DFT results

With DFT-r2SCAN, we obtain for monoclinic lead cadmium sulfide PbCd3S4 [Cm, No. 8] ((100) in-plane biaxial strain of +2%) a frequency of the lowest Γ-point optical mode (negative values denote imaginary frequencies) of 31.82 cm⁻¹.

With DFT-r2SCAN, we obtain for tetragonal cadmium arsenide CdAs2 [I4122, No. 98] (remark: without LO-TO splitting) a maximum zone-center phonon frequency (no LO-TO splitting) of 255 cm⁻¹.

With r2SCAN+SOC, we obtain for Au5In [P4/mmm] a formation enthalpy of -0.07 eV/atom.

With PET-OMAD-S (machine-learned potential), we obtain for MgPbS2 [C2/m] a polycrystalline shear modulus in the Voigt-Reuss-Hill approximation of 34.09 GPa, a Young's modulus (Voigt–Reuss–Hill average) of 86.24 GPa, a polycrystalline Poisson's ratio ν (Hill average) of 0.265, a polycrystalline longitudinal elastic wave velocity vl of 4.326 km/s, an aggregate shear-wave velocity VS of 2.447 km/s and a Debye temperature from elastic constants of 291.1 K.

With DFT-r2SCAN, we obtain for tetragonal CuGa3As2Te2 [P-4m2, No. 115] an a-axis lattice constant of 4.119 Å, a lattice constant c of 11.77 Å, a mass density of 5.636 g/cm^3, an average distance from each atom to its closest neighbor of 2.501 Å, a shortest Cu–neighbor distance in the first coordination shell of 2.539 Å and a longest Cu bond length in the first coordination shell of 2.539 Å.

With Stillinger-Weber (force field), we obtain for rhombohedral ordered Cd0.6Hg0.4S [R3m, No. 160] (-2% uniaxial deformation along [0001]) a volume of 24.7 Å³ per atom.

Calculations on monoclinic strontium lanthanum yttrium fluoride SrLaYF8 [C2, No. 5] with DFT-r2SCAN yield a mass density of 4.984 g/cm^3, an average distance from each atom to its closest neighbor of 2.314 Å, an a-axis lattice constant of 7.082 Å, a b of 10.52 Å, a lattice constant c of 4.295 Å and a β (conventional cell) of 103.1 degrees.

Calculations on Si2CN4 [Aea2] (-2.4% uniaxial strain along [100]) with DFT-PBEsol yield a total energy per atom referenced to zero strain of 3.175 meV per atom and a uniaxial stress σ (positive in tension) of -3.130 GPa.

With PBEsol+DMFT, we obtain for orthorhombic intermetallic Rh5Mg [Cmmm, No. 65] a largest long-lived d-shell local moment in the paramagnetic state of 0.161 μ_B, a maximum instantaneous local moment of a d shell of 1.284 μ_B and a quasi-particle mass in units of the bare band mass of 1.247.

Calculations on tetragonal strontium hafnium nickel arsenide SrHfNiAs2 [I-4m2, No. 119] with DFT-HSE06 yield a formation enthalpy of -0.99 eV/atom.

With GAM, we obtain for hexagonal RbICl2 [P63/mmc, No. 194] a directional harmonic mean hole mass ⟨1/mh*⟩⁻¹ of 2.194 m_e, a C11 of 10.37 GPa, a C12 of 8.05 GPa, a C13 of 10.59 GPa and a C33 of 21.21 GPa.

With MGGAC, we obtain for cubic intermetallic WCr2 [Fd-3m, No. 227] a DOS near EF (about ±0.2 eV) of 1.288 states/eV per atom.

With DFT-r2SCAN, we obtain for tetragonal intermetallic TiRhNi2 [I4/mmm, No. 139] a volume of 12.4 Å³ per atom.

Calculations on tetragonal intermetallic MoPt2Zn [P4/mmm, No. 123] with DFT-PBEsol yield a C13 of 182.9 GPa, a C33 of 316.6 GPa, a C44 of 110.9 GPa, a polycrystalline Poisson's ratio ν (Hill average) of 0.301, a polycrystalline longitudinal elastic wave velocity vl of 4.929 km/s and an aggregate shear-wave velocity VS of 2.629 km/s.

Calculations on orthorhombic intermetallic YNiAg [Cmcm, No. 63] with DFT-PBEsol yield a DOS near EF (about ±0.2 eV) of 0.678 states/eV per atom, a polycrystalline shear modulus in the Voigt-Reuss-Hill approximation of 32.75 GPa, a Young's modulus (Voigt–Reuss–Hill average) of 88.76 GPa, a direction-averaged Drude plasma frequency of 3.734 eV, an orientationally averaged ρλ figure of merit of 15.28 10⁻¹⁶ Ω m² and a polycrystalline Poisson's ratio ν (Hill average) of 0.355.

With DFT-HSE06, we obtain for monoclinic intermetallic MgHf2 [C2/m, No. 12] a volume of 22.8 Å³ per atom.

Calculations on triclinic MgGa2Se2Te2 [P1, No. 1] with DFT-PBEsol yield a directional harmonic mean hole mass ⟨1/mh*⟩⁻¹ of 0.583 m_e, a polycrystalline shear modulus in the Voigt-Reuss-Hill approximation of 16.62 GPa, a Young's modulus (Voigt–Reuss–Hill average) of 42.32 GPa, a polycrystalline Poisson's ratio ν (Hill average) of 0.273 and a polycrystalline longitudinal elastic wave velocity vl of 3.313 km/s.

Calculations on tetragonal intermetallic Hf3Zn2In [P4/mmm, No. 123] (-0.5% uniaxial deformation along [001]) with DFT-PBEsol yield a DOS near EF (about ±0.2 eV) of 0.746 states/eV per atom, a total energy per atom referenced to zero strain of 0.218 meV per atom and a uniaxial stress σ (positive in tension) of -0.478 GPa.

With DFT-PBEsol, we obtain for cubic intermetallic MnPd7 [Fm-3m, No. 225] (remark: not the ground state; doubtful: two programs disagree under PBEsol) a total magnetic moment per atom of 0.70 μ_B/atom.

Calculations on ScAlPAs [R3m] with DFT-HSE06 yield a calculated smallest valence-to-conduction band gap at the same k-point of 2.261 eV and a directional harmonic mean hole mass ⟨1/mh*⟩⁻¹ of 0.387 m_e.

Calculations on monoclinic sodium gold sulfide NaAuS2 [C2/m, No. 12] with TM yield an effective mass of electrons of 0.28 m_e.

Calculations on NaAgAl2S4 [I-4] (+2% biaxial strain in the (001) plane) with DFT-HSE06 (remark: without LO-TO splitting) yield a maximum zone-center phonon frequency (no LO-TO splitting) of 445 cm⁻¹.

With CHGNet 0.3.0 (machine-learned potential), we obtain for CrB-type ScSi (-1% uniaxial deformation along [010]) a total energy per atom referenced to zero strain of 0.607 meV per atom and a uniaxial stress σ (positive in tension) of -0.919 GPa.

Calculations on trigonal AuGeAs [P3m1, No. 156] with SOGGA yield a DOS near EF (about ±0.2 eV) of 0.384 states/eV per atom and an average vF of 10.78 10⁵ m/s.

With mBEEF, we obtain for PbH2CdO2Cl2 [P3m1] a calculated smallest valence-to-conduction band gap at the same k-point of 3.740 eV.

Calculations on Cs3RbNa4Se2Te2 [I4mm] with DFT (LDA) yield a directional harmonic mean hole mass ⟨1/mh*⟩⁻¹ of 0.865 m_e.

With HISS+SOC, we obtain for Ge8SSe6Te [Cmmm] a calculated smallest valence-to-conduction band gap at the same k-point of 0.295 eV.

With DFT-PBEsol, we obtain for orthorhombic intermetallic Ru2CuAl [Pmmm, No. 47] (remark: without LO-TO splitting) a maximum zone-center phonon frequency (no LO-TO splitting) of 329 cm⁻¹.

Calculations on cubic intermetallic TiRuCu4 [F-43m, No. 216] with DFT-PBEsol (remark: without LO-TO splitting) yield a maximum zone-center phonon frequency (no LO-TO splitting) of 405 cm⁻¹.

Calculations on rhombohedral magnesium selenide MgSe [R3m, No. 160] (+2% uniaxial deformation along [1-100]) with DFT-PBEsol yield a static relative permittivity of 7.4.

Calculations on tetragonal KNbO3 (-1.5% uniaxial deformation along [001]) with optB88-vdW yield a volume of 13.0 Å³ per atom. When unstrained KNbO3 (P4mm) is measured, the volume is 12.98 Å³/atom (diffraction).

Calculations on tetragonal Sr2ScSbO6 [I4/m, No. 87] ((110) in-plane biaxial strain of +0.8%) with MACE-MPA-0 (machine-learned potential) yield a volume of 13.6 Å³ per atom.